DFT results

Formula & Symmetry & System & observed & Functional & Remark & Result \\
\hline
GaS & R-3m & - & GaS (P63/mmc): volume 21.57 Å³/atom (diffraction) & r2SCAN & - & volume 22.6 Å3/atom \\
trigonal La$_{2}$Np$_{3}$O$_{8}$Se & P-3m1, trigonal & - & - & r²SCAN+U & - & enthalpy of formation -3.56 eV per atom \\
tetragonal MgHfTeO$_{6}$ (210) surface & P4$_{2}$nm, tetragonal & - & - & r2SCAN & may be polar & E$_{surf}$ 1.66 J m-2 \\
monoclinic Ag$_{2}$MgSnSe$_{4}$ & Pc, monoclinic & - & - & HSE06 & - & computed smallest direct band-gap energy E$_{g}$,dir 1.42 eV \\
orthorhombic BeSi$_{4}$O$_{9}$ (010) surface & Cccm, orthorhombic & - & - & r2SCAN & - & ionization potential 8.11 eV \\
monoclinic barium diselenide (BaSe$_{2}$) & C2/c, monoclinic & - & volume 33.10 Å³/atom (diffraction) & r²SCAN+rVV10 & - & volume 33.0 Å3/atom \\
monoclinic strontium metatantalate (SrTa$_{2}$O$_{6}$) & C2/m, monoclinic & - & - & HSE06 & without LO-TO splitting & highest-frequency Γ mode without LO–TO splitting 874 cm^-1 \\
tetragonal copper aluminium disulphide (CuAlS$_{2}$) & P-42c, tetragonal & - & - & DD-r²SCANH with spin-orbit coupling & - & offset of the lowest direct gap above the band gap computed with DD-r²SCANH 0.00 eV \\
CuSiPS & R3m & - & - & r²SCAN+rVV10 & - & rigidity modulus 51 GPa; Young's modulus E 130 GPa \\
half-Heusler LiMgP & - & - & - & r²SCAN+rVV10 & - & volume 17.8 Å3/atom \\
rhombohedral Sc$_{3}$Zr$_{2}$N$_{5}$ & R-3m, rhombohedral & - & - & r2SCAN & - & density 5.53 g cm⁻³; energy relative to the most stable decomposition products 12 meV atom⁻¹; E$_{coh}$ per atom 6.85 eV per atom; density of states at the Fermi level 0.20 per eV per atom \\
MnV5O12 & P2/c & - & - & HSE06, on the structure from r²SCAN+U & - & ε$_{inf}$ 7.79 \\
Ba14CoHf12TaO42 & P3m1 & - & - & HSE06 & - & computed E$_{gap}$ 4.46 eV \\
rhombohedral NaMoO$_{2}$ & R-3m, rhombohedral & temperature: 300 & - & Boltzmann equation in PET-OMat, on a structure that the potential relaxed and DFT didn't & - & isotropic average of the lattice thermal conductivity κ$_{l}$ at 300 K from MLP-based BTE calculations 14.37 W/mK; κ$_{L}$ along the highest-κ$_{L}$ direction (BTE, MLIP, 300 K) 19.22 W/mK; LTC in the most thermally resistive direction at 300 K from the phonon Boltzmann equation with MLIP force constants 4.68 W/mK; highest-to-lowest directional ratio of lattice thermal conductivity κ$_{l}$ at 300 K obtained by solving the BTE with a machine learning potential (MLP) 4.11; mean lattice contribution to the thermal conductivity at 300 K with all elements monoisotopic (Boltzmann equation, machine-learnt potential) 15.03 W/mK; average phonon broadening relative to mode frequency at 300 K from the BTE with a machine-learning force field 1.67 % \\
Na2Si2O5 & P21/c & - & - & r2SCAN & - & K$_{0}$ 49 GPa \\
orthorhombic Sc$_{2}$WB$_{6}$ & Pbam, orthorhombic & - & - & r2SCAN & - & magnetic moment per atom 0.00 μB/atom \\
orthorhombic BiMnCrO$_{5}$ & Pbam, orthorhombic & - & - & r²SCAN+U & - & density 7.08 g cm⁻³; energy relative to the most stable decomposition products 37 meV atom⁻¹; density of states at the Fermi level 0.27 per eV per atom \\
monoclinic Mg$_{2}$Ge$_{5}$N$_{8}$ & P2$_{1}$/m, monoclinic & - & - & HSE06 & - & computed E$_{gap}$ 3.26 eV \\
triclinic Tl$_{2}$SiTe$_{3}$ & P-1, triclinic & - & - & r²SCAN+rVV10 & - & magnetic moment per atom 0.00 μB/atom \\
L10 PdZn & P4/mmm, tetragonal & spin-orbit: if heavy & - & r2SCAN & - & r2SCAN resistivity of a square wire of width 8 nm at 300 K, including any spin-orbit correction 12.2 μΩ-cm \\
rhombohedral Na$_{3}$Sc$_{3}$Zr$_{2}$O$_{6}$N$_{2}$ & R-3m, rhombohedral & - & - & r²SCAN+rVV10 & - & enthalpy of formation -2.81 eV per atom \\
orthorhombic KBaP & Pnma, orthorhombic & temperature: 300 & - & Boltzmann equation in r²SCAN+rVV10 & - & average κ$_{lat}$ (r2SCAN+vdW, 300 K) 1.15 W/mK; lattice contribution to the thermal conductivity along the least conducting axis at 300 K, calculated by solving the BTE with the r²SCAN functional 1.13 W/mK; ratio of largest to smallest principal lattice thermal conductivity at 300 K from the phonon Boltzmann equation at the r²SCAN level 1.03; mean phonon Γ/ω at 300 K (r2SCAN BTE) 3.72 %; r2SCAN BTE coherent share of κ$_{lat}$ at 300 K 12.25 % \\
BaSrSnS3 & P3m1 & - & - & r²SCAN+rVV10 & - & enthalpy of formation -1.74 eV per atom \\
monoclinic TlEr$_{2}$TaW$_{2}$O$_{12}$ & C2/c, monoclinic & - & - & PBE0 & - & density 5.82 g cm⁻³ \\
triclinic KMo$_{2}$O$_{4}$ & P1, triclinic & temperature: 900, bands: hse06, carriers: electrons, doping: 19 & - & r²SCAN's bands fitted to HSE06's (with spin-orbit coupling) & - & electronic band gap used (HSE06 hybrid functional, spin-orbit effects included) 0.84 eV \\
orthorhombic Cs$_{4}$Cu$_{2}$BiP & Amm2, orthorhombic & - & - & r2SCAN & - & density 4.98 g cm⁻³; energy relative to the most stable decomposition products 44 meV atom⁻¹; E$_{coh}$ per atom 2.39 eV per atom \\
tetragonal sodium lutetium tetrafluoride (NaLuF$_{4}$) & I4$_{1}$/amd, tetragonal & - & - & r2SCAN & - & volume 12.5 Å3/atom \\
triclinic K$_{5}$Ni$_{6}$O$_{12}$ & P1, triclinic & - & - & r²SCAN+U & - & volume 15.3 Å3/atom \\
V2SiS4 & Fd-3m & - & - & r²SCAN+rVV10 & - & enthalpy of formation -1.05 eV per atom \\
rhombohedral BaLaNb$_{2}$O$_{3}$N$_{3}$ (01-12) surface & R3, rhombohedral & - & - & r2SCAN & - & E$_{surf}$ 1.22 J m-2 \\
tetragonal Mg$_{15}$NiO$_{16}$ & P4/mmm, tetragonal & - & - & r²SCAN+U & - & enthalpy of formation -2.94 eV per atom \\
tetragonal Ta$_{4}$NbRe$_{3}$ & P4/mmm, tetragonal & - & - & PBEsol & - & magnetic moment per atom 0.00 μB/atom \\